DFT results

Crystal & Functional & Calculated minimum direct band gap [eV] & expt. \\
\hline
wurtzite gallium(III) phosphide & PBE & 1.284 & GaP (P63mc): band gap = 2.19 eV (nanostructure, film, 10 K, photoluminescence excitation) \\